Simulation summary

magnesium orthogermanate (Mg2GeO4) [Imma], +2% uniaxial strain along [001]; r2SCAN+D3(BJ); mean atomic volume: 10.2 Å3/atom; vs lab value: unstrained Mg2GeO4 (Fd-3m): volume = 10.01 Å³/atom (diffraction)